Al2Nb3Ti3C4 [P-3m1] (+2% equibiaxial strain in (0001)) was studied in rSCAN, where its density of electronic states g(E) within roughly 0.4 eV on either side of the Fermi level equals 0.321 states/eV per atom, its E(ε) − E(0) equals 13.01 meV per atom and its mean biaxial stress (tension positive) equals 7.872 GPa.
Within DFT (r2SCAN), Ge2SiN4 [Cc] (-3% axial strain in the [010] direction) is found to have a lattice constant a of 6.842 Å, a cell length b of 9.163 Å, a lattice parameter c of 5.804 Å, a crystallographic density Dx of 5.170 g/cm^3, an average nearest-neighbor distance of 1.771 Å and a d_min(N–first shell) of 1.725 Å.
In experiments on P (Cmce), the volume is 19.03 Å³/atom (293 K, diffraction). Within DFT (LDA), P [Cmce] is found to have a cell volume per atom of 16.9 Å3/atom.
Measurements on unstrained Co (P63/mmc) find a saturation moment per atom of 1.72 μB (from saturation magnetisation). alpha-Co [P63/mmc] (+2.4% equibiaxial strain in (0001)) was studied in DFT (PBEsol), where its net magnetic moment μ equals 1.60 μB/atom.
ScSbSe2Te [R3m] was studied in MACE-MPA-0+D3(BJ) (machine-learned potential), where its C44 equals 16.40 GPa and its νH equals 0.251.
Within PET-OMat-S (machine-learned potential), Na6STeCl2 [C2] is found to have a heat of formation of -1.28 eV per atom.
Within DFT (PBE), Ta2LiRbO6 [Pmm2] is found to have a calculated direct band gap of 2.343 eV.
L10 FePd [P4/mmm] was studied in r²SCAN+rVV10, where its calculated VBM–CBM gap equals 0.00 eV.
Within DFT (LDA), Al2GaInO6 [Cm] (+1.5% axial strain in the [001] direction) is found to have a lattice constant a of 11.20 Å, a cell length b of 2.979 Å, a lattice parameter c of 6.270 Å, a crystallographic density Dx of 5.508 g/cm^3, an average nearest-neighbor distance of 1.871 Å and a d_min(Al–first shell) of 1.738 Å.
In experiments on Cu6Hg3As4S12 (R3), the volume is 20.31 Å³/atom (diffraction). Cu6Hg3As4S12 [R3] was studied in PET-MAD-S 1.6 (machine-learned potential), where its cell volume per atom equals 20.5 Å3/atom.
Within Stillinger-Weber (force field), ZnHg6SeTe6 [R3m] is found to have a cell volume per atom of 31.9 Å3/atom.
Ge2Si5C5 [Cm] (+3.38% shear deformation between [010] and [100]) was studied in DFT (LDA), where its density of electronic states g(E) within roughly 0.4 eV on either side of the Fermi level equals 0.133 states/eV per atom.